Simulation summary

DFT-PBEsol gives GaAl2Sb3 [Imm2] (uniaxially strained by +2.25% along [010], zero transverse strain) a calculated band gap of 0.7 eV.
DFT-PBE gives TiVO4 [Pmc21] (-1% (001) biaxial strain) a calculated band gap of 0.0 eV.
DFT-PBE gives LaPt2Si2 [P4/nmm] (shear strain of +1.2% between the [001] and [110] directions) a calculated band gap of 0.0 eV. When unstrained LaPt2Si2 (P4/nmm) is measured, the band gap is 0 eV (a metal, no gap).
GW (G0W0@PBE) predicts that zinc-blende GaN [F-43m] has a calculated band gap of 2.7 eV. Experiment gives GaN (F-43m) a band gap of 3.28 eV (zincblende, 0 K).